Compound, Space group, System, Method, Remark, Result, expt.
TiSiC2, P-4m2, -1% biaxial strain in the (110) plane, PBEsol, -, lattice constant a 3.183 Å; lattice constant c 4.560 Å; density 3.596 g/cm³; mean distance to the nearest neighbour 1.932 Å; shortest distance from Si to its first shell of neighbours 1.905 Å; longest distance from Si to its first shell of neighbours 1.905 Å, -
AuNa2, "I4/mcm, No. 140", -, PBEsol, -, lattice constant a 7.280 Å; lattice constant c 5.560 Å; density 5.475 g/cm³; mean distance to the nearest neighbour 2.949 Å, "a = 7.415, c = 5.522 Å (tetragonal CuAl2-type, diffraction)"
rock-salt HfN, Fm-3m, at 12 GPa, PBEsol, -, lattice constant a 4.434 Å; density 14.67 g/cm³; mean distance to the nearest neighbour 2.217 Å; shortest distance from N to its first shell of neighbours 2.217 Å; longest distance from N to its first shell of neighbours 2.217 Å; change in volume -3.711 %, "HfN (Fm-3m) at ambient pressure: density = 13840 kg/m³; HfN (cubic, Fm-3m) at ambient pressure: a = 4.51 Å (combustion-synthesized powder)"
ScAl2N3, I-4m2, -1.5% uniaxial strain along [110], PBEsol, -, lattice constant a 3.187 Å; lattice constant c 13.74 Å; density 3.355 g/cm³; mean distance to the nearest neighbour 1.940 Å; shortest distance from Al to its first shell of neighbours 1.915 Å; longest distance from Al to its first shell of neighbours 1.918 Å, -
Be2CaP2, "P-3m1, No. 164", -, PBEsol, -, lattice constant a 3.715 Å; lattice constant c 6.547 Å; density 2.548 g/cm³; mean distance to the nearest neighbour 2.349 Å, "a = 3.76, c = 6.641 Å (Guinier X-ray powder diffraction)"
Zn2STe, R3m, -1% uniaxial strain along [0001], PBEsol, -, lattice constant a 4.055 Å; lattice constant c 19.65 Å; density 5.169 g/cm³; mean distance to the nearest neighbour 2.393 Å; shortest distance from Zn to its first shell of neighbours 2.298 Å; longest distance from Zn to its first shell of neighbours 2.612 Å, -
MoCoNiCu, I-4m2, -, PBEsol, -, lattice constant a 3.542 Å; lattice constant c 7.407 Å; density 9.901 g/cm³; mean distance to the nearest neighbour 2.505 Å, -
half-Heusler NiScSb, "F-43m, No. 216", -, PBEsol, -, lattice constant a 6.036 Å; density 6.809 g/cm³; mean distance to the nearest neighbour 2.614 Å; mean distance from Ni to its 8 nearest neighbours 2.614 Å, "a = 6.076 Å (half-Heusler, MgAgAs type, 300 K, powder X-ray diffraction)"
Nowotny–Juza ZnLiN, -, at 5 GPa, PBEsol, -, lattice constant a 4.794 Å; density 5.205 g/cm³; mean distance to the nearest neighbour 2.076 Å; shortest distance from Li to its first shell of neighbours 2.076 Å; longest distance from Li to its first shell of neighbours 2.076 Å; change in volume -3.231 %, "ZnLiN (antifluorite type, F-43m) at ambient pressure: density = 4.61 g/cm³; ZnLiN (C1_b, F-43m) at ambient pressure: a = 4.877 Å (ordered)"
ordered Ge0.25Si0.75, "P3m1, No. 156", +1.6% biaxial strain in the (0001) plane, PBEsol, -, lattice constant a 3.933 Å; lattice constant c 6.360 Å; density 3.057 g/cm³; mean distance to the nearest neighbour 2.386 Å; shortest distance from Si to its first shell of neighbours 2.371 Å; longest distance from Si to its first shell of neighbours 2.424 Å, -
Cu3Au-type Cu3Pt, -, at 3 GPa, PBEsol, -, lattice constant a 3.652 Å; density 13.15 g/cm³; mean distance to the nearest neighbour 2.582 Å; shortest distance from Pt to its first shell of neighbours 2.582 Å; longest distance from Pt to its first shell of neighbours 2.582 Å; change in volume -1.440 %, "Cu3Pt (cP4, Pm-3m) at ambient pressure: a = 3.68 Å"
rhombohedral Al4C3, -, at 4 GPa, PBEsol, -, lattice constant a 3.314 Å; lattice constant c 24.79 Å; density 3.043 g/cm³; mean distance to the nearest neighbour 1.951 Å; shortest distance from C to its first shell of neighbours 1.906 Å; longest distance from C to its first shell of neighbours 2.152 Å, "Al4C3 (D71, R-3m) at ambient pressure: density = 2.95 g/cm³; Al4C3 (D7_1, R-3m) at ambient pressure: a = 3.32, c = 24.95 Å"
HfSiO4, I41/amd, -, PBEsol, -, lattice constant a 6.561 Å; lattice constant c 5.961 Å; density 7.003 g/cm³; mean distance to the nearest neighbour 1.710 Å; mean distance from Hf to its 8 nearest neighbours 2.176 Å, "a = 6.57, c = 5.96 Å (hafnon), density = 7 g/cm³ (hafnon, zircon type)"
GaSrSiH, "P3m1, No. 156", -1% biaxial strain in the (0001) plane, PBEsol, -, lattice constant a 4.108 Å; lattice constant c 4.878 Å; density 4.343 g/cm³; shortest distance from Sr to its first shell of neighbours 2.411 Å; longest distance from Sr to its first shell of neighbours 2.411 Å; strain normal to the (0001) plane 0.771 %, "unstrained GaSrSiH (P3m1): a = 4.188, c = 5.003 Å (diffraction)"
In2GaN3, P-3m1, +1% biaxial strain in the (0001) plane, PBEsol, -, lattice constant a 3.216 Å; lattice constant c 7.789 Å; density 8.124 g/cm³; mean distance to the nearest neighbour 2.244 Å; shortest distance from Ga to its first shell of neighbours 2.189 Å; longest distance from Ga to its first shell of neighbours 2.189 Å, -
CaCN2, R-3m, at 8 GPa, PBEsol, -, lattice constant a 3.494 Å; lattice constant c 14.70 Å; density 2.568 g/cm³; mean distance to the nearest neighbour 1.510 Å; shortest distance from C to its first shell of neighbours 1.227 Å; longest distance from C to its first shell of neighbours 1.227 Å, "CaCN2 (F5_1 type, R-3m) at ambient pressure: a = 3.68, c = 14.88 Å; CaCN2 (hexagonal, R-3m) at ambient pressure: density = 2.29 g/cm³ (298 K)"
AlSb, -, -, PBEsol, -, lattice constant a 6.156 Å; density 4.236 g/cm³; mean distance to the nearest neighbour 2.665 Å; shortest distance from Sb to its first shell of neighbours 2.665 Å; longest distance from Sb to its first shell of neighbours 2.665 Å, "a = 6.135 Å (zinc blende), density = 4.26 g/cm³ (cubic, 298 K)"
KSnAs, P63mc, -, PBEsol, -, lattice constant a 4.107 Å; lattice constant c 12.72 Å; density 4.160 g/cm³; mean distance to the nearest neighbour 2.903 Å, "a = 4.103, c = 12.845 Å (diffraction)"
W2Ta, "I4/mmm, No. 139", -, PBEsol, -, lattice constant a 3.185 Å; lattice constant c 9.610 Å; density 18.68 g/cm³; mean distance to the nearest neighbour 2.745 Å, -
rhombohedral Sb, -, at 1.5 GPa, PBEsol, -, lattice constant a 4.290 Å; lattice constant c 10.86 Å; density 7.008 g/cm³; mean distance to the nearest neighbour 2.915 Å; shortest distance from Sb to its first shell of neighbours 2.915 Å; longest distance from Sb to its first shell of neighbours 3.236 Å, "Sb (A7, R-3m) at ambient pressure: a = 4.3, c = 11.24 Å (hexagonal axes); Sb (trigonal, R-3m) at ambient pressure: density = 6.62 g/cm³ (293 K)"
HfZrCN, P3m1, -, PBEsol, -, lattice constant a 3.189 Å; lattice constant c 5.481 Å; density 10.17 g/cm³; mean distance to the nearest neighbour 2.285 Å, -
CdZnSe2, P3m1, -, PBEsol, -, lattice constant a 4.128 Å; lattice constant c 6.838 Å; density 5.523 g/cm³; mean distance to the nearest neighbour 2.493 Å, -
B2 AlRh, -, at 3 GPa, PBEsol, -, lattice constant a 2.959 Å; density 8.328 g/cm³; mean distance to the nearest neighbour 2.562 Å; shortest distance from Rh to its first shell of neighbours 2.562 Å; longest distance from Rh to its first shell of neighbours 2.562 Å; change in volume -1.349 %, "AlRh (CsCl type, Pm-3m) at ambient pressure: a = 2.98 Å; AlRh (Pm-3m) at ambient pressure: density = 8.1 g/cm³ (X-ray)"
Li3Sb, Fm-3m, -, r²SCAN, -, lattice constant a 6.532 Å; density 3.398 g/cm³; mean distance to the nearest neighbour 2.828 Å; mean distance from Sb to its 8 nearest neighbours 2.828 Å, "a = 6.572 Å (β, BiF3 type), density = 3.34 g/cm³ (β, X-ray density)"
hexagonal TiB2, -, +2% biaxial strain in the (0001) plane, PBEsol, -, lattice constant a 3.078 Å; lattice constant c 3.156 Å; density 4.457 g/cm³; mean distance to the nearest neighbour 1.977 Å; shortest distance from B to its first shell of neighbours 1.777 Å; longest distance from B to its first shell of neighbours 1.777 Å, "unstrained TiB2 (P6/mmm): a = 3.03 Å, density = 4.5 g/cm³ (pore-free)"
K2CaC2O6, R-3m, -, r²SCAN, -, lattice constant a 5.396 Å; lattice constant c 17.97 Å; density 2.620 g/cm³; mean distance to the nearest neighbour 1.665 Å, "a = 5.387, c = 18.16 Å (diffraction), density = 2.61 g/cm³ (bütschliite, X-ray density)"
Al2GaAsSb2, "Cm, No. 8", -, PBEsol, -, lattice constant a 14.05 Å; lattice constant b 4.236 Å; lattice constant c 5.986 Å; density 4.556 g/cm³; mean distance to the nearest neighbour 2.530 Å; β of the conventional cell 115.2 °, -
ordered Ba0.5Sr0.5Al4, "Cmmm, No. 65", -, PBEsol, "doubtful: the k-mesh, or the interpolation on it, may be too coarse", lattice constant a 6.295 Å; lattice constant c 6.327 Å, -
alpha-alane (AlH3), -, at 20 GPa, PBEsol, -, lattice constant a 3.907 Å; lattice constant c 11.03 Å; density 2.051 g/cm³; mean distance to the nearest neighbour 1.664 Å; shortest distance from H to its first shell of neighbours 1.664 Å; longest distance from H to its first shell of neighbours 1.664 Å, "AlH3 (R-3c) at ambient pressure: density = 1.48 g/cm³; AlH3 (α, R-3c) at ambient pressure: a = 4.449, c = 11.804 Å"
AuScGe, "P63mc, No. 186", at 5 GPa, PBEsol, -, lattice constant a 4.267 Å; lattice constant c 6.646 Å; density 9.966 g/cm³; mean distance to the nearest neighbour 2.629 Å; shortest distance from Au to its first shell of neighbours 2.543 Å; longest distance from Au to its first shell of neighbours 2.800 Å, AuScGe (P63mc) at ambient pressure: a = 4.308 Å (Guinier powder X-ray diffraction)
rocksalt SrSe, -, at 4 GPa, PBEsol, -, lattice constant a 6.038 Å; density 5.026 g/cm³; mean distance to the nearest neighbour 3.019 Å; shortest distance from Se to its first shell of neighbours 3.019 Å; longest distance from Se to its first shell of neighbours 3.019 Å; change in volume -7.178 %, "SrSe (Fm-3m) at ambient pressure: density = 4.54 g/cm³; SrSe (cF8, Fm-3m) at ambient pressure: a = 6.23 Å"
Rb, Im-3m, at 6 GPa, PBEsol, -, lattice constant a 4.469 Å; density 3.180 g/cm³; mean distance to the nearest neighbour 3.870 Å; shortest distance from Rb to its first shell of neighbours 3.870 Å; longest distance from Rb to its first shell of neighbours 3.870 Å; change in volume -48.35 %, "Rb (bcc, A2, Im-3m) at ambient pressure: a = 5.7 Å (273 K); Rb (bcc, Im-3m) at ambient pressure: density = 1.5 g/cm³"